We ran r²SCAN on Zr26TiO54 (Fm-3m, cubic) and found that its formation energy is -3.67 eV per atom.

When RhSiS3 (R-3, rhombohedral) is calculated with r2SCAN+rVV10, the formation energy is -0.60 eV per atom.

When YScO2 (R-3m, rhombohedral) is calculated with r2SCAN+rVV10, the formation energy is -3.20 eV per atom.

We ran r2SCAN+U on Gd2Mo4O15 (P21/c) and found that its formation energy is -2.47 eV per atom.

When Sc3MgAg4 (R-3m, rhombohedral) is calculated with r²SCAN, the formation energy is -0.26 eV per atom.

When MgNiGe (Pnma, orthorhombic) is calculated with r²SCAN, the formation energy is -0.36 eV per atom.

When Sc5Ru6Sn (Cmmm, orthorhombic) is calculated with r²SCAN, the formation energy is -0.55 eV per atom.

We ran HSE on SnB4O7 (Pmn21, orthorhombic) and found that its formation energy is -2.28 eV per atom.

When Rh2O3(II)-type In2O3 is calculated with r2SCAN+rVV10, the formation energy is -1.88 eV per atom. In the lab, In2O3 (bixbyite, Ia-3) shows a formation enthalpy of -926 kJ/mol.

When Zr4Cd2O (C2/m, monoclinic) is calculated with r²SCAN, the formation energy is -0.88 eV per atom.

When Ca16HfGe15N32 (I-4, tetragonal) is calculated with r2SCANh, the formation energy is -0.84 eV per atom.

We ran r2SCAN+rVV10 on Ti4PdZn (P4/mmm, tetragonal) and found that its formation energy is -0.32 eV per atom.

We ran r2SCAN+U+rVV10 on In3CrO6 (R-3, rhombohedral) and found that its formation energy is -2.04 eV per atom.

When NbCuGa (Amm2) is calculated with r²SCAN, the formation energy is -0.27 eV per atom.

We ran r2SCAN+rVV10 on Mg2RhCu3 (R-3m, rhombohedral) and found that its formation energy is -0.20 eV per atom.

We ran r²SCAN on SrLaAl4 (R-3m, rhombohedral) and found that its formation energy is -0.41 eV per atom.

When HfPt2Cu (Pmmn, orthorhombic) is calculated with r²SCAN, the formation energy is -0.92 eV per atom.

When 1T-TiSe2 (P-3m1, trigonal) is calculated with vdW-DF-cx, the formation energy is -1.15 eV per atom.

When Y8Ni8CuBi7 (F-43m, cubic) is calculated with r²SCAN, the formation energy is -0.63 eV per atom.

We ran r²SCAN on cubic AlP and found that its formation energy is -0.74 eV per atom. In the lab, it shows a formation enthalpy of -166.5 kJ/mol (single crystal, 298 K).

When MnP-type PtSi is calculated with LDA, the formation energy is -0.74 eV per atom. When it is measured, the formation enthalpy is -120 kJ/mol, or -0.62 eV/atom (298.15 K).

We ran HSEsol on FeIn31O32 (I4mm, tetragonal) and found that its formation energy is -1.41 eV per atom.

We ran GGA-PBEsol on Hf4GaAlC2 (P-6m2, hexagonal) and found that its formation energy is -0.77 eV per atom.

We ran r²SCAN on Ti9C2N4 (P-3c1, trigonal) and found that its formation energy is -1.34 eV per atom.